Simulation summary

According to r2SCAN, In5SnBi3Te in P1, no. 1 has a density of 6.364 g cm⁻³, an average nearest-neighbor distance of 2.864 angstrom, a unit-cell edge length a of 6.708 angstrom, a lattice parameter b of 8.214 angstrom, a unit-cell edge length c of 8.221 angstrom and an average nearest-neighbor distance around Bi (CN = 4) of 2.923 angstrom. According to PBEsol, CaMgO2 in Pmmn (+1.6% biaxial strain in the (001) plane) has a mean atomic volume of 12 Å³/atom. At the PBEsol level, SrAuGa2Sn in Imm2, no. 44 shows a resistivity ρ at 300 K of 22 μΩ cm. At the MGGAC level, Sn4GeS4Se6 in P3m1, no. 156 shows a mh* (harmonic average over directions) of 0.652 mₑ. According to BEEF-vdW, Nb3ZrS5Te3 in P3m1, no. 156 has a formation enthalpy of -0.9 eV per atom. According to PBEsol, MgHfIrIn in F-43m has a compression modulus of 148 GPa. At the HSE06 level, LiRhF4 in Cmmm shows a theoretical smallest direct gap of 3.943 eV. At the r2SCAN level, ordered Sn0.375Si0.125Ge0.5 in Cm, no. 8 shows a mean atomic volume of 27 Å³/atom. At the PBEsol level, YScO3 (yttrium scandate) in Imma, no. 74 shows a lowest optical phonon frequency at Γ (imaginary shown as negative) of -105.7 cm-1. At the GW (G0W0 from r2SCAN) level, CuBC4N4 (copper(I) tetracyanoborate) in P-43m, no. 215 (biaxial ε∥ = -0.8%, (001) plane) shows a theoretical band-gap energy of 5.2 eV. At the OFR2 level, Sr2AlVO6 in Fm-3m, no. 225 (remark: doubtful) shows an electron effective mass m* of 1.26 mₑ. According to HSE06, VMoPt4 in Pmmm has a DOS within ~0.4 eV of EF of 0.466 states/eV per atom. According to HSE06, La4Ga2N in I4/mmm, no. 139 has a DOS within ~0.2 eV of EF of 0.493 states/eV per atom. At the HSE06 level, GaB2NP2 in P3m1, no. 156 (in the unit cell of GaB2NAs2) shows a theoretical band-gap energy of 1.5 eV. At the DD-RSH-CAM level, YLuAl2O6 in R-3 shows a theoretical band-gap energy of 8.1 eV. At the PBEsol level, Mg2PdAg in Fm-3m shows a mean atomic volume of 17 Å³/atom. According to PET-OMat-S+D3(BJ) (machine-learned potential), Mg2AgInSe4 in I-42m has a mean atomic volume of 27 Å³/atom. At the PET-MAD-S 1.6+D3(BJ) (machine-learned potential) level, AsP3Te6 in Cm, no. 8 shows a compression modulus of 23 GPa. According to r2SCAN, ScGaAl2N4 in Cmmm, no. 65 ([100] axis strained by +2.4%, remaining dimensions unchanged) has an average nearest-neighbor distance of 2.094 angstrom, a shortest bond length from Ga to its first coordination sphere of 2.055 angstrom and a longest Ga–X distance (X = first-shell neighbor) of 2.107 angstrom. According to MACE-MPA-0 (machine-learned potential), Sc2TiS4 in Cmmm, no. 65 has a lowest optical phonon frequency at Γ (imaginary shown as negative) of 91.82 cm-1. According to PET-OMat-S (machine-learned potential), La2GaSi2 in P4/mbm (remark: without LO-TO splitting) has an ω_max(Γ) of 382 cm-1. At the HSE12s level, YVO4 (yttrium orthovanadate) in P2/c, no. 13 (in the unit cell of InVO4) shows a theoretical band-gap energy of 4.0 eV. In the lab, unstrained YVO4 (zircon, I41/amd) shows a band gap of 3.8 eV (single crystal, optical absorption and reflectance). According to PET-OMAD-S (machine-learned potential), Ba2SrCu3O6 in C2/m, no. 12 (biaxial ε∥ = +2.4%, (100) plane) has a lowest optical phonon frequency at Γ (imaginary shown as negative) of 96.43 cm-1. According to r2SCAN, Ta3Ru in P4/mmm, no. 123 has a unit-cell edge length a of 3.204 angstrom, a unit-cell edge length c of 6.569 angstrom, a density of 15.86 g cm⁻³ and an average nearest-neighbor distance of 2.784 angstrom.